Computed values

## CdMgZnTe3 in No. 8
DFT-PBEsol results
lattice constant a: 7.764 angstrom
unit cell dimension b: 13.43 angstrom
lattice constant c: 4.459 angstrom
crystallographic density Dx: 5.105 g cm⁻³
average nearest-neighbor distance: 2.686 angstrom
mean interatomic distance between zinc and its 4 nearest neighbouring atoms: 2.644 angstrom

## Ta4Al2CN in No. 164
DFT-r2SCAN results
lattice constant a: 3.015 angstrom
lattice constant c: 14.22 angstrom
crystallographic density Dx: 11.93 g cm⁻³
average nearest-neighbor distance: 2.343 angstrom

## Cs2CdS2 in No. 72, -0.8% biaxial strain parallel to (010)
DFT-r2SCAN results
lattice constant a: 7.370 angstrom
unit cell dimension b: 14.12 angstrom
lattice constant c: 6.712 angstrom
crystallographic density Dx: 4.206 g cm⁻³
average nearest-neighbor distance: 2.974 angstrom
minimum distance from Cs to its nearest neighbors: 3.563 angstrom

## ScAgAl in No. 38
DFT-r2SCAN results
lattice constant a: 3.203 angstrom
unit cell dimension b: 4.512 angstrom
lattice constant c: 7.804 angstrom
crystallographic density Dx: 5.294 g cm⁻³
average nearest-neighbor distance: 2.752 angstrom
mean interatomic distance between aluminum and its 3 nearest neighbouring atoms: 2.603 angstrom

## A15 V3Sn in No. 223
DFT-r2SCAN results
lattice constant a: 4.935 angstrom
crystallographic density Dx: 7.502 g cm⁻³
average nearest-neighbor distance: 2.540 angstrom
minimum distance from Sn to its nearest neighbors: 2.759 angstrom
first-shell Sn bond distance (max.): 2.759 angstrom
measured: a = 4.96 Å (X-ray diffraction)

## SnSi7 in No. 146
DFT-r2SCAN results
lattice constant a: 9.697 angstrom
lattice constant c: 5.810 angstrom
crystallographic density Dx: 3.320 g cm⁻³
average nearest-neighbor distance: 2.371 angstrom

## In2O3 in No. 60, -3% biaxial strain parallel to (010)
DFT-HSE06 results
lattice constant a: 7.729 angstrom
unit cell dimension b: 5.646 angstrom
lattice constant c: 5.429 angstrom
crystallographic density Dx: 7.785 g cm⁻³
average nearest-neighbor distance: 2.107 angstrom
minimum distance from O to its nearest neighbors: 2.106 angstrom
measured: In2O3 (Pbcn): a = 7.929, b = 5.482, c = 5.59 Å (powder, on the paper's own axes); unstrained In2O3 (cubic, Ia-3): density 7.18 g/cm³ (298 K)

## Cd3In2GaP3Se3 in No. 8, at a pressure of 1 GPa
DFT-HSE06 results
lattice constant a: 7.168 angstrom
unit cell dimension b: 12.42 angstrom
lattice constant c: 7.331 angstrom
crystallographic density Dx: 5.200 g cm⁻³
average nearest-neighbor distance: 2.496 angstrom
minimum distance from Cd to its nearest neighbors: 2.527 angstrom

## AgAt in No. 216
DFT-r2SCAN results
lattice constant a: 6.763 angstrom
crystallographic density Dx: 6.827 g cm⁻³
average nearest-neighbor distance: 2.928 angstrom

## Fe2CrCSn in No. 123, uniaxial [001] strain of +1.5%
DFT-r2SCAN results
lattice constant a: 3.899 angstrom
lattice constant c: 4.122 angstrom
crystallographic density Dx: 7.801 g cm⁻³
average nearest-neighbor distance: 2.133 angstrom
minimum distance from Fe to its nearest neighbors: 1.950 angstrom
first-shell Fe bond distance (max.): 1.950 angstrom

## Co5Al4Ge in P4/mmm
DFT-r2SCAN results
lattice constant a: 2.849 angstrom
lattice constant c: 14.10 angstrom
crystallographic density Dx: 6.893 g cm⁻³
average nearest-neighbor distance: 2.447 angstrom
minimum distance from Co to its nearest neighbors: 2.436 angstrom
first-shell Co bond distance (max.): 2.875 angstrom

## Ag2ZnSnS4 in I-42m, +1% biaxial strain in the (001) plane
DFT-HSE06 results
lattice constant a: 5.570 angstrom
lattice constant c: 12.07 angstrom
crystallographic density Dx: 4.682 g cm⁻³
average nearest-neighbor distance: 2.433 angstrom
minimum distance from Ag to its nearest neighbors: 2.565 angstrom
first-shell Ag bond distance (max.): 2.565 angstrom
measured: unstrained Ag2ZnSnS4 (pirquitasite, I-4): density 4.822 g/cm³ (X-ray density, natural mineral); unstrained Ag2ZnSnS4 (pirquitasite, stannite type, I-42m): a = 5.786, c = 10.829 Å

## Rb2NbSeCl5 in I4mm, at 4 GPa
DFT-r2SCAN results
lattice constant a: 6.809 angstrom
lattice constant c: 9.716 angstrom
crystallographic density Dx: 3.835 g cm⁻³
average nearest-neighbor distance: 2.620 angstrom
minimum distance from Cl to its nearest neighbors: 2.397 angstrom
first-shell Cl bond distance (max.): 2.570 angstrom

## Li2GeMoN4 in No. 82, +1% biaxial strain parallel to (001)
DFT-HSE06 results
lattice constant a: 4.734 angstrom
lattice constant c: 8.509 angstrom
crystallographic density Dx: 4.154 g cm⁻³
average nearest-neighbor distance: 1.917 angstrom
minimum distance from Ge to its nearest neighbors: 1.849 angstrom
first-shell Ge bond distance (max.): 1.849 angstrom

## CuAlCl4 in No. 82
DFT-HSE06 results
lattice constant a: 5.789 angstrom
lattice constant c: 9.980 angstrom
crystallographic density Dx: 2.307 g cm⁻³
average nearest-neighbor distance: 2.188 angstrom
mean interatomic distance between aluminum and its 4 nearest neighbouring atoms: 2.153 angstrom

## La4N2S3 in No. 15, uniaxial [010] strain of -1.5%
DFT-r2SCAN results
lattice constant a: 13.04 angstrom
unit cell dimension b: 9.977 angstrom
lattice constant c: 6.556 angstrom
crystallographic density Dx: 5.295 g cm⁻³
average nearest-neighbor distance: 2.557 angstrom
minimum distance from N to its nearest neighbors: 2.351 angstrom